r2SCAN predicts that hexagonal PtCo2N [P6_3/mmc] (no spin) has a volume of 10.5 Å³/atom.
PBEsol predicts that cubic Tl3Ca [Pm-3m] has a volume of 27.1 Å³/atom. In experiments on it, the volume is 27.54 Å³/atom (diffraction).
r2SCAN predicts that quartz-type aluminum arsenate has a volume of 13.8 Å³/atom. As measured, it has a volume of 13.61 Å³/atom (173 K, diffraction).
r²SCAN+U predicts that tetragonal copper(I) vanadate [I-42m] has a volume of 11.7 Å³/atom.
r2SCAN gives Ba2Sr4Al3Sb3O18 [I4/mmm] a volume of 12.1 Å³/atom.
HSE06 gives α-manganese sulfide [Fm-3m] a volume of 17.6 Å³/atom. Experiment gives it a volume of 17.82 Å³/atom (diffraction).
r2SCAN gives orthorhombic TaThN3 [Cmcm] a volume of 13.0 Å³/atom.
r2SCAN predicts that Ti3PdPt3AlGe4 [R3m] has a volume of 17.5 Å³/atom.
r2SCAN gives tetragonal Au4Pt5 [I4/mmm] a volume of 16.2 Å³/atom.
r2SCAN gives CsCu2VSe4 [Ama2] a volume of 26.9 Å³/atom.
r2SCAN predicts that monoclinic GaFeMn4 [C2/m] has a volume of 13.3 Å³/atom.
r²SCAN+rVV10 gives tetragonal MgCaB4C4 [P4/nbm] a volume of 9.8 Å³/atom.
r2SCAN gives hexagonal Zr6Tl3N4 [P-6m2] a volume of 16.6 Å³/atom.
r2SCAN gives rhombohedral Co3MnSi4 [R3] a volume of 10.8 Å³/atom.
r2SCAN predicts that LuNiAs [F-43m] has a volume of 17.6 Å³/atom.
r2SCAN predicts that monoclinic Co8Ge3As5 [Pm] has a volume of 13.0 Å³/atom.
r2SCAN gives Ni6PtGe [Fm-3m] a volume of 11.5 Å³/atom.
r2SCAN predicts that monoclinic Sn16Au4Pd11Os [C2/m] has a volume of 20.6 Å³/atom.
r2SCAN gives tetragonal Ni8La3CsGe6As2 [P4/mmm] a volume of 18.9 Å³/atom.
r2SCAN gives trigonal Al4Ga2O9 [P-3c1] a volume of 8.9 Å³/atom.
r2SCAN gives monoclinic TcGa14SiN16 [Cm] a volume of 11.4 Å³/atom.
r²SCAN+rVV10 predicts that monoclinic Ga3KCl8 [P2/c] has a volume of 27.0 Å³/atom.
r2SCAN gives triclinic Mo2Co2Cs4N7 [P-1] a volume of 20.9 Å³/atom.
PBEsol gives TiMo2In2C2 [P63/mmc] a volume of 14.2 Å³/atom.
PBEsol gives orthorhombic ordered Ta1.5Nb0.5Si [Cmmm] a volume of 15.9 Å³/atom.
r2SCAN gives monoclinic In15HgO24 [P2/c] a volume of 13.2 Å³/atom.
r2SCAN gives orthorhombic IrMg2O4 [Imma] a volume of 11.0 Å³/atom.
r2SCAN predicts that ScGaGe2 [Cmcm] has a volume of 18.6 Å³/atom.
r2SCAN gives trigonal Hg2Ta3Sc2C4 [P-3m1] a volume of 14.2 Å³/atom.
r²SCAN+rVV10 gives rhombohedral W16Ta16O87Te [R3m] a volume of 15.6 Å³/atom.
r2SCAN gives tetragonal PtNi9 [P4/nmm] a volume of 11.1 Å³/atom.
r2SCAN predicts that trigonal Ag4Ti5 [P3m1] has a volume of 17.3 Å³/atom.